Calculated properties

Q: What does TASK give for lithium hexahydridoplatinate(IV) (Li2PtH6) (space group #225) (ε_[110] = +1%, uniaxial)?
A: The calculated lowest direct bandgap is 5.422 eV.

Q: What does LAK give for Al4As3Sb (space group R3m) (-1% uniaxial strain along [0001])?
A: The calculated lowest direct bandgap is 1.363 eV.

Q: What does HSE06 give for PdS2O5 (space group C2/c) (+2.4% biaxial strain in the (010) plane, other dimensions held)?
A: The calculated lowest direct bandgap is 2.503 eV.

Q: What does DD-r2SCANH give for KAs4N3O6 (space group #191)?
A: The calculated lowest direct bandgap is 5.633 eV and the median optical transition energy is 9.992 eV.

Task: estimate the DD-RSH-CAM result for O2ClF (space group #9).
Answer: calculated lowest direct bandgap 9.488 eV

Q: What does DD-r2SCANH give for BaMg2Si2O7 (space group #15) (ε_[100] = -2%, uniaxial)?
A: The calculated lowest direct bandgap is 8.748 eV.

Task: estimate the HSE06+D3 result for In3GaSe4 (space group R3m) (-1% biaxial strain in the (0001) plane).
Answer: calculated lowest direct bandgap 1.526 eV, E(ε) − E(0) 2.123 meV/atom and average in-plane stress (tensile positive) -1.095 GPa

Q: What does HSE06 give for Cd2Mg3S3Se2 (space group #44) (+1.6% (010) biaxial strain, out-of-plane dimension fixed)?
A: The calculated lowest direct bandgap is 2.764 eV.

Q: What does B3LYP give for Hf2Sn3S4Se6 (space group P3m1) (+1.5% biaxial strain in the (0001) plane, other dimensions held)?
A: The calculated lowest direct bandgap is 2.215 eV.

Q: What does MS1 give for HfZr2GeO8 (space group #65)?
A: The calculated lowest direct bandgap is 2.756 eV.

Q: What does r2SCAN0 give for BeCd3Se2Te2 (space group #25) (lattice fixed to that of BeZn3Se2Te2)?
A: The calculated lowest direct bandgap is 3.009 eV.

Task: estimate the GW (G0W0@HSE06) result for In2HfSiO7 (space group #8) (ε_[001] = +1.6%, uniaxial).
Answer: calculated lowest direct bandgap 5.223 eV

Q: What does PBEsol give for magnesium boron nitride (Mg3BN3) (space group #123) (+1.5% axial strain along [001] at fixed cross-section)?
A: The calculated lowest direct bandgap is 0.483 eV.

Task: estimate the PBEsol result for Mg2SnO4 (space group C2/m) (-0.75% uniaxial strain along [100]).
Answer: calculated lowest direct bandgap 2.797 eV

Experiment gives unstrained LaAlO3 (R-3c) a band gap of 5.6 eV (single crystal, optical measurement).
Task: estimate the vdW-DF-C09 result for lanthanum aluminate (LaAlO3) (space group #74) (lattice fixed to that of LaVO3).
Answer: calculated lowest direct bandgap 3.800 eV

Q: What does r2SCAN+D3(BJ)-ATM give for C12H16CdN2O8 (space group #12) (4.5 GPa)?
A: The calculated lowest direct bandgap is 3.547 eV.

Q: What does LDA+U give for SrSnTi2O6 (space group #146) (lattice fixed to that of SrSnHf2O6)?
A: The calculated lowest direct bandgap is 2.024 eV.

Task: estimate the HSE06 result for SrSc2ZrO6 (space group #123).
Answer: calculated lowest direct bandgap 2.742 eV

Q: What does LDA give for HfZr3S8 (space group C2/m) (+1.8% shear strain between [010] and [100])?
A: The calculated lowest direct bandgap is 0.801 eV.

Task: estimate the HSE06 result for Pb7S5Se2 (space group #12) ((001) in-plane biaxial strain of -1.5%).
Answer: calculated lowest direct bandgap 0.749 eV, E(ε) − E(0) 3.801 meV/atom and average in-plane stress (tensile positive) -1.508 GPa

Task: estimate the r2SCAN+D3(BJ) result for C52H32N6 (space group P-1) (at 0.5 GPa) (remark: doubtful: the cell isn't fully relaxed).
Answer: calculated lowest direct bandgap 1.581 eV

Task: estimate the LDA result for HfSnO4 (space group #31) (ε_[001] = +2%, uniaxial).
Answer: calculated lowest direct bandgap 2.098 eV

Q: What does HSE06 give for Cs2PdF6 (space group #225) (lattice fixed to that of Fr2PdF6)?
A: The calculated lowest direct bandgap is 4.771 eV, the shear modulus (VRH average) is 5.38 GPa, the E_VRH is 13.82 GPa, the elastic stiffness coefficient c11 is 18.96 GPa, the elastic stiffness coefficient c12 is 6.63 GPa and the elastic stiffness coefficient c44 is 4.91 GPa.

Q: What does revPBE0 give for C5H5N3O (space group #2) (4 GPa)?
A: The calculated lowest direct bandgap is 4.381 eV.